Within r²SCAN, Pb3Si11 (I-4m2, #119) is found to have an average volume per atom of 23.7 Å^3/atom.
Hf2N2S (P-3m1, #164) (uniaxial strain ∥ [0001]: +2.25%) was studied in PET-MAD-S 1.6 (machine-learned potential), where its average volume per atom equals 14.4 Å^3/atom.
Within SCAN+rVV10, In2CdSe2Te2 (C2, #5) is found to have an average volume per atom of 32.0 Å^3/atom.
Within GGA-PBEsol, Ni2AgTa (I4/mmm, #139) is found to have an average volume per atom of 13.5 Å^3/atom.
Experimentally, unstrained PbTe (Fm-3m) has a volume of 33.36 Å³/atom (120 K, diffraction). PbTe (lead(II) telluride) (P6_3/mmc, #194) ((11-20) in-plane biaxial strain of +2.4%) was studied in GGA-PBEsol, where its average volume per atom equals 34.7 Å^3/atom.
SnCu2Te3 (Imm2, #44) (pressurized to 4.5 GPa) was studied in r²SCAN, where its average volume per atom equals 26.7 Å^3/atom.
NbSi (P2_13, #198) was studied in GGA-PBEsol, where its average volume per atom equals 15.7 Å^3/atom.
Within GGA-PBEsol, PtIrW2 (Cmmm, #65) is found to have an average volume per atom of 14.9 Å^3/atom.
ScZrRuAu (P4mm) was studied in r²SCAN, where its average volume per atom equals 18.3 Å^3/atom.
Ga2Ta3Zr (Fmm2, #42) was studied in HSE, where its average volume per atom equals 17.5 Å^3/atom.
ZrHf3CN3 (Pm-3m, #221) was studied in GGA-PBEsol, where its average volume per atom equals 11.7 Å^3/atom.
As measured, Zr2Fe (I4/mcm) has a volume of 19.01 Å³/atom (diffraction). tetragonal Zr2Fe was studied in HISS, where its average volume per atom equals 18.6 Å^3/atom.
Within HSE, Co2BaGe2 (I4/mmm, #139) is found to have an average volume per atom of 19.3 Å^3/atom.
Sn2Os3Nb2 (R3m, #160) was studied in mBEEF, where its average volume per atom equals 17.4 Å^3/atom.
Within HISS, TaNbCuAl3 (R3m) (-2% uniaxial strain along [1-100]) is found to have an average volume per atom of 14.7 Å^3/atom.
Within r²SCAN, Ca2PAt (R-3m, #166) is found to have an average volume per atom of 30.9 Å^3/atom.
Within N12, Hf3V3C2N4 (P3m1) is found to have an average volume per atom of 10.0 Å^3/atom.
Within GGA-PBEsol, BaSnF6 (barium hexafluorostannate) (Fm-3m, #225) ((001) in-plane biaxial strain of +1.6%) is found to have an average volume per atom of 24.1 Å^3/atom.
Within HSE, ordered CuGa0.5Al0.5Se1.5S0.5 (P1, #1) is found to have an average volume per atom of 21.2 Å^3/atom.
Ge3S2Se (Immm, #71) was studied in rSCAN, where its average volume per atom equals 20.5 Å^3/atom.
Within TM, Hg3BeS2Se2 (Fmm2, #42) ((001) in-plane biaxial strain of -2%) is found to have an average volume per atom of 23.5 Å^3/atom.
AgCsO2 (Pmmm, #47) was studied in GGA-PBEsol, where its average volume per atom equals 19.0 Å^3/atom.
Measurements on CaO (Fm-3m) find a volume of 13.95 Å³/atom (298 K, diffraction). Within r2SCAN+D4, zinc-blende quicklime is found to have an average volume per atom of 17.6 Å^3/atom.
PbZrP2O8 (P-3m1) was studied in HSE, where its average volume per atom equals 14.4 Å^3/atom.
Within r2SCAN+rVV10, SnZnRhRu (F-43m, #216) is found to have an average volume per atom of 14.8 Å^3/atom.
Cu3Ag5 (P4/mmm, #123) (uniaxial strain ∥ [110]: +0.75%) was studied in r²SCAN, where its average volume per atom equals 15.1 Å^3/atom.
Within r²SCAN, ordered SrRu2SiAs0.5P0.5 (Amm2, #38) is found to have an average volume per atom of 18.4 Å^3/atom.
Experimentally, unstrained HfSiO4 (I41/amd) has a volume of 10.73 Å³/atom (diffraction). HfSiO4 (I41/amd) (+1.5% uniaxial strain along [001]) was studied in r²SCAN, where its average volume per atom equals 10.8 Å^3/atom.
In experiments on Pd (Fm-3m), the volume is 14.75 Å³/atom (diffraction). Pd (Fm-3m) was studied in rMS-RPBEl, where its average volume per atom equals 14.8 Å^3/atom.
Within GGA-PBEsol, ordered In0.5Ga0.5Te (I4/mcm, #140) (uniaxial strain ∥ [100]: -0.5%) is found to have an average volume per atom of 28.4 Å^3/atom.
Within r²SCAN, Ca3As2 (calcium arsenide) (P-3m1, #164) (remark: doubtful: it relaxed to a cell whose proportions differ from the given one's by over 8%) is found to have an average volume per atom of 28.5 Å^3/atom.
Within r²SCAN, PbTl2HgCl4 (C2/m, #12) is found to have an average volume per atom of 31.1 Å^3/atom.